Calculated properties

zinc-blende gallium(III) nitride (+2.4% isotropic strain within the (001) plane) was studied in GW (G0W0 from PBE), where its computed electronic band gap equals 2.60 eV. Experimentally, unstrained GaN (zincblende, F-43m) has a band gap of 3.3 eV (0 K).
Within hybrid DFT (HSE06), trigonal ScGaAlN3 (P3m1) ([1-100], [11-20] shear strain component = +1.8%) is found to have a computed electronic band gap of 2.50 eV.
rhombohedral SnSTe (R3m) was studied in SCAN, where its computed electronic band gap equals 0.00 eV.
cubic Ba2YNbO6 (BYNO) (Fm-3m) ([110], [001] shear strain component = +1.8%) was studied in HSE06@PBE, where its computed electronic band gap equals 4.84 eV. Measurements on unstrained Ba2YNbO6 (Fm-3m) find a band gap of 3.8 eV (powder, diffuse reflectance).
Within hybrid DFT (HSE06), an ultrathin sheet of PbTe (lead(II) telluride) is found to have a computed electronic band gap of 1.16 eV.
HfGeO4 (Cmmm) was studied in PBE0@PBE, where its computed electronic band gap equals 4.16 eV.
Within PBE+rVV10L, monoclinic WMo3S5Se3 (Pm) (ε_[010] = +3%, uniaxial) is found to have a computed electronic band gap of 0.70 eV.
Within DFT (PBE), orthorhombic Hf2ZrGeO8 (C222) is found to have a computed electronic band gap of 3.79 eV.
Cd2ZnCl6 (P-3m1) (+4.5% uniaxial strain along [11-20]) was studied in PBE0@PBE, where its computed electronic band gap equals 5.66 eV.
cubic SrLaZnTaO6 (F-43m) was studied in DFT (PBE), where its computed electronic band gap equals 2.66 eV.
Within HSE06@PBE, monoclinic Zn6WTeN8 (Pm) (ε_[001] = +1.2%, uniaxial) is found to have a computed electronic band gap of 2.50 eV.
trigonal ordered GaTe0.5Se0.5 (P3m1) (at a pressure of 8 GPa) was studied in PBE+D3(BJ) (remark: doubtful: the gap is so narrow that the bands may be crossed or inverted), where its computed electronic band gap equals 0.03 eV. In experiments on GaTe0.5Se0.5 (alloy, monoclinic, C2/m), the band gap is 1.8 eV (nanostructure, photoluminescence).
cubic HfNiSi (F-43m) was studied in hybrid DFT (HSE06), where its computed electronic band gap equals 0.92 eV.
Within hybrid DFT (HSE06), diamond-cubic germanium (Fd-3m) is found to have a computed electronic band gap of 0.60 eV.
Within LAK, rhombohedral Sn2SO3 (R-3m) is found to have a computed electronic band gap of 2.63 eV.
nantokite (cuprous chloride) (sphalerite-type input structure) was studied in PBE0, where its computed electronic band gap equals 2.46 eV. Measurements on CuCl (F-43m) find a band gap of 3.39 eV (low temperature, exciton energy plus binding energy, exciton spectroscopy).
BaBiSe2Br (I4mm) was studied in hybrid DFT (HSE06), where its computed electronic band gap equals 0.00 eV.
In3Ga2AlSb6 (P3m1) (P3m1 order with 12% unlike pairs) was studied in DFT (PBEsol), where its computed electronic band gap equals 0.00 eV.
monoclinic Co3Ni5Si8 (Pm) (ε_[001] = -2%, uniaxial) was studied in DFT (PBE), where its computed electronic band gap equals 0.00 eV.
orthorhombic WTaAg2 (Imm2) (at a pressure of 6 GPa) was studied in DFT (r2SCAN), where its computed electronic band gap equals 0.00 eV.
Within PBE+D3, zinc-blende indium(III) arsenide (ε_[001] = -1%, uniaxial) is found to have a computed electronic band gap of 0.00 eV. Measurements on unstrained InAs (zinc blende, F-43m) find a band gap of 0.36 eV.
orthorhombic GeF2 (germanium difluoride) (Pnma) was studied in DFT (LDA), where its computed electronic band gap equals 3.98 eV.
tetragonal ordered Ge0.5Si0.5O2 (P-421m) was studied in GW (G0W0 from PBE), where its computed electronic band gap equals 5.49 eV.
Within DFT (PBEsol), InAlSbAs (P3m1) is found to have a computed electronic band gap of 0.00 eV.